Relaxed structures from a DFT study of interstitial Pd in GeO2 (P42/mnm)

They can include metastable forms and reference structures, such as a clean host or a free molecule. Learned potentials proposed many of the starting structures, and made any amorphous part.

A periodic cell (Ge32O64Pd, charge +2), relaxed in r2SCAN with forces of up to 0.15 eV/Å left:
97
Lattice="0 8.8233 -5.7402 8.8233 0 -5.7402 -8.8233 0 -5.7402" pbc="T T T"
O 0.879 7.951 -15.86
Ge -0.018 4.451 -14.362
O -1.314 7.485 -14.37
O 1.336 5.777 -14.334
O 0.864 3.65 -12.932
O -0.859 5.301 -12.913
Ge -2.17 6.633 -12.913
Ge 2.233 6.643 -12.913
O -3.52 8.001 -12.913
O 0.885 7.988 -12.93
O 5.265 7.959 -12.915
O 1.218 1.636 -11.482
O -1.318 3.069 -11.478
O 3.095 3.125 -11.485
Ge -4.377 4.39 -11.483
Ge 4.44 4.447 -11.479
Ge -0.004 4.46 -11.478
O -3.06 5.779 -11.485
O 1.361 5.788 -11.488
O -5.6 7.212 -11.48
O 7.382 7.438 -11.48
O -1.349 7.519 -11.483
O 3.086 7.491 -11.48
Ge 8.559 8.759 -11.524
Ge -2.182 6.612 -10.054
Ge 2.224 6.634 -10.057
O 0.876 7.975 -10.057
O -0.862 0.846 -10.048
Ge -2.209 2.215 -10.049
Ge 2.244 2.373 -10.003
O -3.52 3.548 -10.05
O 0.874 3.625 -10.04
O 5.301 3.57 -10.042
O -5.241 5.199 -10.028
O -0.856 5.292 -10.047
O 3.578 5.292 -10.035
Ge -6.57 6.451 -10.008
Ge 6.586 6.598 -10.023
O -3.522 7.971 -10.018
O 5.265 7.962 -10.026
O 1.399 1.359 -8.654
O -5.76 7.493 -8.653
Ge -4.411 0.002 -8.608
Ge 0.032 0.024 -8.612
Ge 4.437 0.029 -8.583
O -3.064 1.365 -8.591
O -5.714 3.071 -8.628
O -1.319 3.07 -8.637
O 3.089 3.113 -8.572
O 7.506 3.097 -8.589
Ge -4.359 4.395 -8.599
Ge -0.006 4.428 -8.609
Ge 4.451 4.421 -8.612
O 1.356 5.736 -8.649
O -3.061 5.75 -8.632
O 5.764 5.778 -8.585
O -1.371 7.489 -8.624
O 3.045 7.489 -8.568
Ge 0.008 8.818 -8.639
O -0.819 0.887 -7.194
O 3.568 0.873 -7.165
Ge 2.22 2.214 -7.165
Ge 6.625 2.236 -7.168
Ge -2.14 2.25 -7.198
Ge -6.633 2.398 -7.214
O -3.518 3.559 -7.165
O 0.867 3.556 -7.186
O 5.3 3.558 -7.173
O 3.572 5.225 -7.182
O -5.255 5.278 -7.192
O -0.856 5.279 -7.18
Ge 2.199 6.476 -7.217
Ge -2.233 6.592 -7.207
O 0.715 7.831 -7.213
O -5.259 0.898 -7.101
Pd -6.602 0.013 -5.74
Ge 0.021 0.018 -5.75
Ge 4.423 0.006 -5.731
Ge -4.114 0.091 -5.698
O 5.79 1.333 -5.738
O -2.935 1.409 -5.742
O 1.359 1.357 -5.741
O -1.311 3.091 -5.738
O 3.083 3.06 -5.734
Ge 0.004 4.401 -5.743
O 1.349 5.721 -5.736
O -3.068 5.758 -5.743
O -0.819 0.89 -4.306
O 3.559 0.86 -4.291
O -5.093 1.018 -4.268
Ge 2.211 2.204 -4.308
Ge -2.144 2.257 -4.275
O 0.876 3.569 -4.29
O -0.86 5.288 -4.315
O -3.008 1.36 -2.86
O 1.38 1.355 -2.828
O -0.861 0.875 -1.465

A periodic cell (Ge32O64Pd, charge +2, atomic moments summing to 1.9 μB), relaxed in r2SCAN with forces of up to 0.18 eV/Å left:
97
Lattice="0 8.8233 -5.7402 8.8233 0 -5.7402 -8.8233 0 -5.7402" pbc="T T T"
O 0.828 7.936 -15.823
O -1.322 7.476 -14.363
O 1.341 5.777 -14.338
O 0.871 3.666 -12.938
O -0.859 5.295 -12.916
Ge -2.168 6.616 -12.916
Ge 2.226 6.638 -12.911
O -3.494 7.986 -12.945
O 0.885 7.987 -12.918
O 5.271 7.966 -12.925
O 1.141 1.697 -11.481
O -1.322 3.072 -11.481
O 3.087 3.115 -11.481
Ge -4.374 4.39 -11.481
Ge 4.435 4.445 -11.481
Ge -0.007 4.46 -11.48
O -3.057 5.777 -11.481
O 1.356 5.793 -11.481
O 5.754 5.764 -11.481
O -5.518 7.151 -11.481
O 7.399 7.448 -11.481
O -1.344 7.512 -11.481
O 3.088 7.487 -11.481
Ge 8.546 8.809 -11.481
O 5.301 3.563 -10.057
Ge 2.226 6.637 -10.05
O -0.885 0.862 -10.016
Ge -2.21 2.232 -10.046
Ge 2.186 2.387 -10.015
O -3.52 3.553 -10.047
O 0.871 3.665 -10.023
O -5.25 5.183 -10.022
O -0.859 5.296 -10.046
O 3.568 5.28 -10.034
Ge -6.565 6.462 -10.017
Ge -2.168 6.617 -10.046
Ge 6.592 6.6 -10.024
O -3.494 7.986 -10.016
O 0.886 7.987 -10.042
O 5.271 7.967 -10.038
O 1.376 1.364 -8.651
O -5.756 7.484 -8.652
Ge -4.401 0.014 -8.624
Ge 0.022 0.011 -8.597
Ge 4.423 0.014 -8.598
O -3.057 1.372 -8.6
O -5.719 3.071 -8.625
O -1.321 3.085 -8.627
O 3.103 3.073 -8.597
O 7.501 3.085 -8.594
Ge -4.364 4.397 -8.596
Ge -0.013 4.45 -8.597
Ge 4.459 4.397 -8.625
Ge 8.81 4.449 -8.625
O -3.058 5.763 -8.628
O 1.343 5.776 -8.624
O 5.765 5.763 -8.594
O -1.322 7.477 -8.599
O 3.068 7.484 -8.57
O -0.827 0.882 -7.183
O 3.559 0.862 -7.18
Ge -2.148 2.248 -7.196
Ge 2.218 2.211 -7.171
Ge 6.613 2.232 -7.174
Ge -6.637 2.387 -7.207
O -3.521 3.563 -7.164
O 0.876 3.567 -7.188
O 5.303 3.553 -7.175
O 3.574 5.184 -7.199
O -5.256 5.28 -7.188
O -0.857 5.285 -7.165
Ge 2.258 6.462 -7.204
Ge -2.231 6.6 -7.197
O -5.207 0.914 -7.139
O 0.83 7.935 -7.139
Pd -6.6 0.012 -5.741
Ge -4.102 0.041 -5.741
Ge 0.022 0.018 -5.739
Ge 4.422 0.006 -5.742
O 5.787 1.337 -5.74
O -2.956 1.4 -5.741
O 1.356 1.361 -5.741
O -1.309 3.084 -5.741
O 3.088 3.055 -5.741
Ge 0.009 4.402 -5.74
O 1.355 5.732 -5.74
O -5.207 0.915 -4.342
O -0.827 0.882 -4.297
O 3.559 0.861 -4.303
Ge -2.148 2.248 -4.286
Ge 2.218 2.211 -4.31
O 0.877 3.567 -4.293
O -0.858 5.285 -4.316
Ge 0.022 0.01 -2.884
O -3.056 1.372 -2.882
O 1.377 1.364 -2.83
O -0.885 0.863 -1.466

A periodic cell (Ge32O64Pd, charge +4), relaxed in r2SCAN with forces of up to 0.23 eV/Å left:
97
Lattice="0 8.8233 -5.7402 8.8233 0 -5.7402 -8.8233 0 -5.7402" pbc="T T T"
O 0.912 8.028 -15.919
O -1.283 7.454 -14.382
O 1.284 5.788 -14.331
Ge 4.404 8.787 -14.311
O -3.491 7.974 -12.958
O 0.839 3.65 -12.92
O -0.887 5.266 -12.914
Ge -2.156 6.601 -12.915
Ge 2.196 6.627 -12.9
O 0.88 8 -12.92
O 5.274 7.954 -12.911
O 1.171 1.596 -11.475
O -1.338 3.035 -11.474
O 3.066 3.092 -11.474
Ge -4.369 4.375 -11.473
Ge 4.414 4.449 -11.474
Ge -0.048 4.453 -11.474
O -3.078 5.793 -11.474
O 1.313 5.793 -11.475
O 5.723 5.765 -11.475
O -5.586 7.231 -11.474
O -1.355 7.507 -11.474
O 3.073 7.463 -11.475
Ge -4.016 8.82 -11.474
Ge 4.399 8.804 -11.474
O 5.29 3.572 -10.056
Ge 2.197 6.627 -10.05
O -0.925 0.853 -9.989
Ge -2.259 2.227 -10.033
Ge 2.163 2.429 -9.991
O -3.529 3.561 -10.035
O 0.838 3.649 -10.028
O -5.254 5.179 -10.027
O -0.887 5.267 -10.034
O 3.527 5.259 -10.021
Ge -6.58 6.397 -9.991
Ge -2.156 6.6 -10.032
Ge 6.577 6.572 -10.019
O -3.491 7.973 -9.99
O 0.881 8 -10.028
O 5.273 7.954 -10.037
O 1.36 1.37 -8.655
O -5.777 7.457 -8.655
Ge 0.002 0.04 -8.57
O -3.133 1.373 -8.567
O 5.691 1.372 -8.641
O -5.701 3.039 -8.619
O 3.123 3.04 -8.591
O -1.342 3.058 -8.624
O 7.48 3.056 -8.583
Ge -4.37 4.399 -8.583
Ge -0.044 4.426 -8.584
Ge 4.454 4.399 -8.626
Ge 8.778 4.426 -8.625
O -3.073 5.768 -8.625
O 1.287 5.787 -8.618
O 5.749 5.769 -8.583
O -1.283 7.455 -8.566
O 3.046 7.455 -8.553
Ge 4.404 8.788 -8.637
O 3.528 0.827 -7.18
O -0.868 0.872 -7.169
Ge 2.211 2.2 -7.16
Ge 6.564 2.226 -7.174
Ge -2.171 2.253 -7.189
Ge -6.659 2.43 -7.217
O -3.535 3.571 -7.152
O 0.881 3.568 -7.186
O 5.294 3.561 -7.172
O 3.57 5.177 -7.181
O -5.296 5.258 -7.187
O -0.881 5.255 -7.152
Ge 2.243 6.396 -7.216
Ge -2.245 6.572 -7.19
O -5.329 0.799 -7.032
O 0.911 8.028 -7.032
Pd -6.618 0.002 -5.735
Ge 0.008 0.021 -5.733
Ge 8.421 0.005 -5.733
O 5.762 1.319 -5.733
O -3.008 1.427 -5.734
O 1.335 1.364 -5.735
O 3.095 3.034 -5.735
O -1.316 3.061 -5.734
Ge -0.006 4.376 -5.732
O 1.34 5.735 -5.734
O -1.41 7.397 -5.734
O -5.329 0.8 -4.439
O 3.527 0.826 -4.288
O -0.867 0.873 -4.299
Ge 2.211 2.199 -4.31
Ge -2.171 2.253 -4.279
O 0.882 3.567 -4.281
O -0.883 5.254 -4.315
Ge 0.003 0.041 -2.899
O 1.361 1.371 -2.814
O -0.925 0.852 -1.477

A periodic cell (Ge32O64Pd), relaxed in r2SCAN with forces of up to 0.21 eV/Å left:
97
Lattice="0 8.8233 -5.7402 8.8233 0 -5.7402 -8.8233 0 -5.7402" pbc="T T T"
O 0.662 7.648 -15.62
O -1.422 7.493 -14.324
Ge -0.02 8.79 -14.322
O 0.895 3.69 -12.964
O -0.878 5.295 -12.931
Ge -2.222 6.61 -12.908
Ge 2.221 6.616 -12.912
O 0.859 7.944 -12.895
O 5.275 7.941 -12.9
O -3.553 7.96 -12.922
O 0.958 1.766 -11.756
O -1.348 3.077 -11.489
O 3.069 3.103 -11.487
Ge -0.011 4.441 -11.514
O -3.067 5.741 -11.484
O 1.353 5.77 -11.476
O -5.676 7.353 -11.483
O 7.429 7.449 -11.483
O -1.352 7.469 -11.482
O 3.077 7.475 -11.479
Ge -0.002 8.809 -11.478
Ge 8.691 8.782 -11.525
O -0.868 5.271 -10.055
O 0.864 7.954 -10.053
O -0.876 0.826 -10.034
Ge -2.198 2.2 -10.048
Ge 2.148 2.411 -10.013
O -3.538 3.538 -10.049
O 5.282 3.545 -10.041
O 0.831 3.638 -10.035
O -5.25 5.23 -10.04
O 3.554 5.261 -10.042
Ge -6.615 6.507 -10.017
Ge -2.193 6.593 -10.049
Ge 2.213 6.618 -10.047
Ge 6.601 6.611 -10.027
O -3.512 7.914 -10.04
O 5.259 7.962 -10.041
Ge -4.417 0.011 -8.609
O -3.056 1.35 -8.608
O -5.739 3.065 -8.634
O -1.333 3.066 -8.617
O 3.059 3.083 -8.585
Ge -4.389 4.393 -8.606
Ge -0.02 4.442 -8.594
Ge 4.425 4.407 -8.609
Ge 8.816 4.435 -8.625
O -7.41 5.687 -8.576
O -3.057 5.73 -8.611
O 1.355 5.748 -8.618
O 5.745 5.747 -8.607
O -1.345 7.445 -8.617
O -5.755 7.488 -8.63
O 3.069 7.473 -8.608
Ge -4.343 8.802 -8.589
Ge 0.004 8.81 -8.629
O 1.291 1.381 -8.542
O -0.862 0.845 -7.165
O -5.254 0.877 -7.165
O 3.569 0.852 -7.174
Ge -2.176 2.21 -7.183
Ge 2.2 2.187 -7.156
Ge 6.632 2.207 -7.174
Ge -6.624 2.279 -7.222
O -3.541 3.538 -7.17
O 5.275 3.536 -7.179
O 0.857 3.564 -7.175
O 3.557 5.245 -7.181
O -5.238 5.279 -7.177
O -0.867 5.273 -7.165
Ge -2.219 6.596 -7.185
Ge 2.211 6.587 -7.187
O 0.83 7.905 -7.224
O -2.99 1.343 -5.756
Ge -4.284 0.011 -5.738
Ge 4.412 0.004 -5.733
O 1.343 1.338 -5.731
O 5.769 1.34 -5.737
O -1.335 3.072 -5.737
O 3.067 3.053 -5.742
Ge -4.393 4.417 -5.739
Ge 0.003 4.403 -5.74
Ge 4.421 4.392 -5.745
O -3.064 5.746 -5.731
O 1.355 5.73 -5.75
Pd -6.824 0.344 -5.058
O -0.852 0.851 -4.309
O 3.552 0.862 -4.305
O -4.963 0.962 -4.251
Ge -2.186 2.208 -4.296
Ge 2.197 2.201 -4.313
O 0.864 3.559 -4.312
O -0.864 5.275 -4.307
O -3.011 1.342 -2.852
O 1.343 1.353 -2.893
O -1.323 3.068 -2.865
O -0.952 0.775 -1.483

A periodic cell (Ge32O64Pd, charge +1, atomic moments summing to 1 μB), relaxed in r2SCAN with forces of up to 0.21 eV/Å left:
97
Lattice="0 8.8233 -5.7402 8.8233 0 -5.7402 -8.8233 0 -5.7402" pbc="T T T"
O 0.726 7.756 -15.699
O 1.364 5.719 -14.309
O -1.385 7.478 -14.337
Ge -0.004 8.804 -14.335
O 0.866 3.659 -12.941
O -0.878 5.288 -12.909
Ge -2.206 6.612 -12.904
Ge 2.221 6.624 -12.904
O 5.252 7.949 -12.914
O -3.544 7.97 -12.92
O 0.866 7.964 -12.909
O 1.105 1.814 -11.495
O -1.339 3.069 -11.476
O 3.102 3.111 -11.481
Ge -0.011 4.446 -11.478
Ge 4.434 4.427 -11.474
O 5.746 5.745 -11.475
O -3.078 5.761 -11.476
O 1.35 5.778 -11.478
O -5.64 7.277 -11.458
O 7.374 7.427 -11.482
O -1.362 7.496 -11.48
O 3.075 7.479 -11.474
Ge 8.586 8.726 -11.519
Ge 0.004 8.821 -11.482
O 0.864 7.96 -10.056
O -0.873 0.821 -10.044
Ge -2.206 2.203 -10.047
Ge 2.199 2.379 -10.015
O -3.539 3.534 -10.046
O 5.288 3.55 -10.036
O 0.869 3.666 -10.012
O -5.26 5.204 -10.028
O -0.875 5.288 -10.044
O 3.564 5.274 -10.034
Ge -6.607 6.466 -9.999
Ge -2.202 6.609 -10.05
Ge 2.215 6.618 -10.045
Ge 6.575 6.592 -10.015
O -3.533 7.96 -10.031
O 5.252 7.958 -10.031
Ge 4.428 0.008 -8.595
O -3.057 1.35 -8.601
O 1.368 1.346 -8.648
O -5.738 3.066 -8.624
O -1.327 3.063 -8.628
O 3.072 3.09 -8.576
O 7.492 3.073 -8.593
Ge -4.385 4.386 -8.599
Ge -0.019 4.441 -8.596
Ge 4.429 4.406 -8.606
Ge 8.798 4.436 -8.613
O -3.076 5.74 -8.626
O 1.362 5.732 -8.627
O 5.745 5.749 -8.588
O -5.77 7.483 -8.637
O -1.383 7.474 -8.617
O 3.053 7.481 -8.584
Ge 0.005 8.802 -8.633
O -0.834 0.872 -7.183
O 3.555 0.86 -7.171
Ge -2.163 2.228 -7.191
Ge 2.197 2.196 -7.168
Ge 6.62 2.217 -7.167
Ge -6.636 2.347 -7.2
O -3.528 3.548 -7.169
O 0.849 3.546 -7.179
O 5.28 3.541 -7.17
O 3.56 5.233 -7.174
O -5.252 5.274 -7.18
O -0.872 5.272 -7.167
Ge 2.203 6.527 -7.197
Ge -2.25 6.584 -7.2
O 0.747 7.808 -7.249
O -5.248 0.893 -7.137
Ge 4.409 0 -5.734
Ge -4.209 0.05 -5.733
O 1.345 1.343 -5.737
O 5.778 1.326 -5.739
O -2.969 1.367 -5.747
O -1.331 3.076 -5.734
O 3.062 3.051 -5.737
Ge -0.004 4.394 -5.735
Ge 4.423 4.383 -5.738
O 1.35 5.713 -5.737
Pd -6.807 0.102 -5.501
O -0.837 0.868 -4.303
O 3.549 0.861 -4.299
O -5.096 0.985 -4.289
Ge -2.173 2.225 -4.283
Ge 2.196 2.199 -4.303
O 0.857 3.554 -4.292
O -0.869 5.278 -4.305
Ge 4.4 0.009 -2.867
O -3.027 1.344 -2.856
O 1.359 1.346 -2.837
O -0.879 0.839 -1.461

A periodic cell (Ge32O64Pd, charge +3, atomic moments summing to 0.9 μB), relaxed in r2SCAN with forces of up to 0.21 eV/Å left:
97
Lattice="0 8.8233 -5.7402 8.8233 0 -5.7402 -8.8233 0 -5.7402" pbc="T T T"
O 0.843 7.965 -15.855
O -1.315 7.455 -14.365
O 1.298 5.772 -14.323
Ge 4.402 8.814 -14.326
O 0.85 3.639 -12.919
O -0.886 5.268 -12.91
Ge -2.172 6.604 -12.91
Ge 2.203 6.628 -12.901
O -3.502 7.977 -12.941
O 0.877 7.99 -12.916
O 5.263 7.958 -12.917
O 1.184 1.603 -11.475
O -1.333 3.042 -11.474
O 3.074 3.095 -11.474
Ge -4.383 4.379 -11.474
Ge -0.035 4.45 -11.474
Ge 4.418 4.441 -11.474
O -3.083 5.785 -11.474
O 1.325 5.788 -11.474
O 5.722 5.761 -11.474
O -5.599 7.224 -11.474
O 7.388 7.407 -11.474
O -1.352 7.499 -11.474
O 3.076 7.465 -11.474
Ge 4.402 8.812 -11.474
Ge 8.47 8.793 -11.475
O -0.913 0.849 -10.006
Ge -2.243 2.223 -10.039
Ge 2.183 2.401 -9.992
O -3.53 3.559 -10.04
O 0.85 3.639 -10.029
O 5.29 3.566 -10.049
O -5.266 5.188 -10.028
O -0.886 5.269 -10.039
O 3.535 5.26 -10.024
Ge -6.599 6.425 -9.993
Ge -2.173 6.604 -10.039
Ge 2.204 6.628 -10.048
Ge 6.57 6.578 -10.015
O -3.502 7.977 -10.006
O 0.877 7.99 -10.033
O 5.263 7.958 -10.03
O 1.362 1.363 -8.651
O -5.778 7.463 -8.651
Ge 0.005 0.013 -8.586
O -3.1 1.371 -8.583
O 5.723 1.371 -8.624
O -5.714 3.054 -8.626
O -1.335 3.061 -8.626
O 3.109 3.055 -8.582
O 7.487 3.061 -8.583
Ge -4.376 4.399 -8.591
Ge -0.038 4.426 -8.591
Ge 4.447 4.399 -8.617
Ge 8.785 4.426 -8.617
O -3.081 5.764 -8.626
O 1.3 5.771 -8.626
O 5.742 5.764 -8.582
O -1.316 7.456 -8.584
O 3.045 7.463 -8.556
Ge 4.402 8.814 -8.621
O 3.531 0.837 -7.175
O -0.856 0.868 -7.177
Ge -2.163 2.247 -7.192
Ge 2.204 2.199 -7.161
Ge 6.58 2.223 -7.169
Ge -6.64 2.401 -7.216
O -3.533 3.566 -7.159
O 0.873 3.566 -7.185
O 5.293 3.558 -7.168
O 3.557 5.188 -7.18
O -5.289 5.26 -7.185
O -0.882 5.26 -7.159
Ge 2.223 6.425 -7.214
Ge -2.253 6.578 -7.193
O -5.26 0.862 -7.094
O 0.841 7.965 -7.094
Pd -6.62 0.001 -5.734
Ge -4.063 0.034 -5.733
Ge 0.006 0.015 -5.734
O 5.759 1.327 -5.734
O -2.982 1.419 -5.734
O 1.332 1.362 -5.734
O 3.083 3.039 -5.734
O -1.315 3.065 -5.734
Ge -0.011 4.385 -5.734
O 1.333 5.731 -5.734
O -5.258 0.862 -4.374
O 3.53 0.836 -4.292
O -0.856 0.868 -4.291
Ge -2.164 2.247 -4.276
Ge 2.204 2.198 -4.307
O 0.873 3.566 -4.283
O -0.883 5.259 -4.309
Ge 0.005 0.013 -2.882
O 1.362 1.363 -2.817
O -0.914 0.85 -1.462

A periodic cell (Ge32O64Pd), relaxed in r2SCAN with forces of up to 0.54 eV/Å left:
97
Lattice="0 8.8233 -5.7402 8.8233 0 -5.7402 -8.8233 0 -5.7402" pbc="T T T"
O 0.881 7.946 -15.788
O -1.335 7.476 -14.365
Ge 0.019 8.809 -14.366
O 0.908 3.694 -12.876
O -0.847 5.283 -12.933
Ge -2.18 6.588 -12.938
Ge 2.238 6.615 -12.93
O -3.505 7.917 -12.925
O 0.881 7.947 -12.94
O 5.276 7.942 -12.929
O -1.31 3.074 -11.509
Ge 0.006 4.448 -11.478
O -3.05 5.716 -11.505
O 1.394 5.733 -11.509
O -5.746 7.493 -11.513
O -1.363 7.451 -11.504
O 3.079 7.489 -11.478
Ge -4.365 8.818 -11.494
Ge 0.017 8.782 -11.507
Ge 4.458 8.819 -11.498
O -0.816 0.856 -10.065
Ge -2.148 2.215 -10.075
Ge 2.217 2.189 -10.055
O -3.523 3.532 -10.061
O 0.873 3.545 -10.062
O 5.276 3.526 -10.06
O -5.233 5.273 -10.065
O 3.581 5.251 -10.06
Ge -6.585 6.615 -10.058
Ge -2.229 6.576 -10.081
Ge 2.22 6.556 -10.082
Ge 6.642 6.588 -10.052
O 0.761 7.78 -10.136
O -3.548 7.941 -10.061
O 5.316 7.918 -10.067
O -0.844 5.273 -10.048
Ge -4.202 0.019 -8.627
O -2.926 1.335 -8.627
O 1.369 1.331 -8.622
O -5.734 3.103 -8.624
O -1.311 3.075 -8.623
O 3.075 3.055 -8.624
O 7.466 3.098 -8.625
Ge -8.795 4.427 -8.626
Ge -4.383 4.399 -8.624
Ge 0.029 4.395 -8.624
Ge 4.431 4.389 -8.625
O -3.059 5.724 -8.623
O 1.39 5.714 -8.625
O 5.777 5.729 -8.625
O -7.447 5.775 -8.624
O -1.427 7.422 -8.625
O 3.124 7.417 -8.621
O -5.729 7.476 -8.624
Ge -0.227 8.749 -8.627
Ge -4.396 8.822 -8.625
O -5.051 0.926 -7.183
O -0.816 0.854 -7.185
O 3.583 0.859 -7.188
Ge -2.15 2.213 -7.173
Ge 2.219 2.189 -7.189
Ge 6.635 2.209 -7.189
Ge -6.655 2.31 -7.177
O -3.524 3.531 -7.187
O 0.876 3.546 -7.187
O 5.277 3.526 -7.189
O 3.581 5.248 -7.187
O -5.236 5.271 -7.184
O -0.842 5.274 -7.199
Ge 2.219 6.548 -7.164
Ge -2.227 6.576 -7.166
O 0.751 7.765 -7.107
O -7.46 1.334 -5.757
O 5.813 1.343 -5.76
O 3.079 3.059 -5.762
Ge -4.394 4.387 -5.757
Ge 0.008 4.443 -5.769
Ge 4.429 4.384 -5.75
O -3.008 1.341 -5.748
O 1.364 1.331 -5.747
O -5.746 3.062 -5.743
O -1.31 3.073 -5.74
O -3.052 5.717 -5.744
O 1.395 5.729 -5.737
O -1.367 7.454 -5.743
Ge 0.017 8.782 -5.741
O -0.909 0.8 -4.357
O 0.914 3.694 -4.373
O -5.24 0.859 -4.323
O 3.757 0.919 -4.33
Ge -2.189 2.21 -4.32
Ge 2.174 2.292 -4.327
O -0.847 5.283 -4.317
O -3.029 1.327 -2.885
O 0.873 1.955 -2.893
Pd 1.941 0.38 -2.846
O -0.906 0.801 -1.413

A periodic cell (Ge32O64Pd), relaxed in r2SCAN with forces of up to 0.39 eV/Å left:
97
Lattice="0 8.8233 -5.7402 8.8233 0 -5.7402 -8.8233 0 -5.7402" pbc="T T T"
O 0.761 7.784 -15.705
Ge 0.012 4.456 -14.366
O -1.36 7.465 -14.341
Ge 0.023 8.793 -14.338
O 0.918 3.704 -12.971
O -0.844 5.294 -12.913
Ge -2.177 6.601 -12.909
Ge 2.243 6.628 -12.913
O -3.502 7.933 -12.925
O 0.886 7.96 -12.904
O 5.28 7.955 -12.919
O 0.871 1.968 -11.484
O -1.354 3.112 -11.481
O 3.092 3.115 -11.48
Ge -4.391 4.404 -11.481
Ge 0.035 4.439 -11.483
O -3.045 5.744 -11.481
O 1.38 5.787 -11.481
O -5.694 7.434 -11.479
O 7.401 7.433 -11.482
O -1.331 7.487 -11.482
O 3.099 7.489 -11.481
Ge 8.59 8.769 -11.487
O -0.844 5.295 -10.05
Ge -2.177 6.601 -10.054
O 0.885 7.959 -10.059
O -0.907 0.812 -10.007
Ge -2.186 2.224 -10.046
Ge 2.173 2.323 -10.031
O -3.544 3.539 -10.047
O 5.302 3.546 -10.045
O 0.915 3.709 -9.991
O -5.24 5.262 -10.043
O 3.591 5.284 -10.039
Ge -6.6 6.564 -10.021
Ge 2.242 6.628 -10.048
Ge 6.599 6.588 -10.022
O -3.5 7.934 -10.04
O 5.281 7.956 -10.044
Ge -4.364 0.009 -8.614
O 1.364 1.349 -8.613
O -3.01 1.357 -8.617
O -5.741 3.071 -8.619
O -1.307 3.087 -8.624
O 3.083 3.075 -8.598
Ge -4.391 4.396 -8.607
Ge 4.433 4.4 -8.614
Ge 0.01 4.46 -8.595
O -7.425 5.744 -8.593
O -3.049 5.729 -8.623
O 1.398 5.747 -8.625
O 5.775 5.73 -8.6
O -5.741 7.502 -8.628
O -1.359 7.464 -8.62
O 3.083 7.502 -8.596
Ge 0.023 8.793 -8.626
O 0.764 7.794 -7.254
O -5.066 0.931 -7.186
O -0.815 0.866 -7.182
O 3.586 0.872 -7.178
Ge -2.147 2.226 -7.192
Ge 2.22 2.201 -7.172
Ge 6.636 2.225 -7.177
Ge -6.645 2.302 -7.184
O -3.52 3.545 -7.176
O 5.279 3.54 -7.176
O 0.878 3.56 -7.178
O -5.23 5.285 -7.182
O -0.84 5.286 -7.165
O 3.584 5.266 -7.177
Ge -2.227 6.587 -7.2
Ge 2.223 6.571 -7.199
Ge -4.203 0.03 -5.744
Ge 0.022 -0.001 -5.742
Ge 4.431 0.011 -5.742
Pd -6.884 0.39 -5.706
O -2.927 1.349 -5.743
O 1.371 1.345 -5.739
O 5.799 1.34 -5.742
O -1.307 3.087 -5.741
O 3.078 3.068 -5.74
Ge -4.382 4.412 -5.741
Ge 0.034 4.408 -5.74
O -3.056 5.738 -5.74
O 1.394 5.729 -5.742
O -5.055 0.935 -4.301
O -0.815 0.866 -4.302
O 3.587 0.872 -4.306
Ge -2.148 2.225 -4.292
Ge 2.222 2.202 -4.305
O 0.879 3.559 -4.303
O -0.839 5.286 -4.316
Ge -4.363 0.009 -2.87
O 1.366 1.344 -2.865
O -3.01 1.357 -2.866
O -1.308 3.086 -2.859
O -0.908 0.814 -1.479

A periodic cell (Ge32O64Pd, charge +1, atomic moments summing to 1 μB), relaxed in r2SCAN with forces of up to 0.16 eV/Å left:
97
Lattice="0 8.8233 -5.7402 8.8233 0 -5.7402 -8.8233 0 -5.7402" pbc="T T T"
O 0.731 7.82 -15.746
O 1.349 5.734 -14.318
O -1.387 7.484 -14.336
Ge -0.004 8.811 -14.333
O 0.854 3.635 -12.927
O -0.875 5.292 -12.907
Ge -2.211 6.616 -12.902
Ge 2.215 6.627 -12.906
O 5.241 7.95 -12.915
O -3.548 7.981 -12.915
O 0.857 7.961 -12.907
O 1.164 1.686 -11.474
O -1.337 3.069 -11.474
O 3.078 3.122 -11.474
Ge -0.014 4.447 -11.474
Ge 4.423 4.431 -11.474
O 5.746 5.743 -11.474
O -3.078 5.758 -11.475
O 1.35 5.776 -11.475
O -5.578 7.14 -11.474
O 7.364 7.446 -11.474
O -1.37 7.502 -11.474
O 3.065 7.487 -11.475
Ge 8.605 8.737 -11.475
O -0.868 0.845 -10.033
Ge -2.204 2.211 -10.047
Ge 2.198 2.348 -10.009
O -3.541 3.534 -10.042
O 5.282 3.548 -10.038
O 0.855 3.634 -10.021
O -5.271 5.192 -10.02
O -0.875 5.292 -10.042
O 3.565 5.281 -10.03
Ge -6.613 6.478 -10.011
Ge -2.211 6.614 -10.047
Ge 2.215 6.627 -10.044
Ge 6.573 6.593 -10.014
O -3.548 7.98 -10.032
O 0.857 7.961 -10.042
O 5.241 7.95 -10.032
Ge -4.412 0.016 -8.615
Ge 4.413 0.016 -8.593
O -3.029 1.343 -8.613
O 1.367 1.338 -8.641
O -5.765 3.092 -8.631
O -1.334 3.076 -8.624
O 3.058 3.094 -8.576
O 7.489 3.076 -8.584
Ge -4.392 4.391 -8.599
Ge -0.023 4.434 -8.6
Ge 4.431 4.392 -8.608
Ge 8.8 4.434 -8.609
O -3.082 5.749 -8.624
O 1.35 5.734 -8.631
O 5.741 5.75 -8.584
O -5.783 7.488 -8.641
O -1.389 7.484 -8.614
O 3.04 7.488 -8.567
Ge -0.005 8.81 -8.616
O -0.834 0.876 -7.176
O 3.551 0.866 -7.167
O -5.148 1.007 -7.203
Ge -2.166 2.233 -7.193
Ge 2.193 2.2 -7.165
Ge 6.619 2.211 -7.16
Ge -6.627 2.349 -7.199
O -3.541 3.547 -7.169
O 0.843 3.546 -7.178
O 5.282 3.534 -7.165
O 3.553 5.193 -7.187
O -5.259 5.28 -7.179
O -0.875 5.279 -7.17
Ge 2.209 6.479 -7.196
Ge -2.25 6.592 -7.195
O 0.726 7.817 -7.205
Pd -6.619 0.001 -5.733
Ge 0.001 0 -5.734
Ge 4.406 0.004 -5.734
Ge -4.198 0.089 -5.733
O 1.343 1.34 -5.734
O 5.777 1.325 -5.733
O -2.958 1.38 -5.734
O -1.339 3.083 -5.734
O 3.058 3.051 -5.734
Ge -0.017 4.395 -5.734
Ge 4.42 4.38 -5.734
O 1.329 5.704 -5.734
O -0.834 0.876 -4.293
O 3.55 0.865 -4.301
O -5.142 1.011 -4.262
Ge -2.167 2.233 -4.275
Ge 2.192 2.2 -4.303
O 0.843 3.546 -4.289
O -0.875 5.279 -4.299
O -3.027 1.343 -2.854
O 1.366 1.338 -2.827
O -0.868 0.846 -1.436
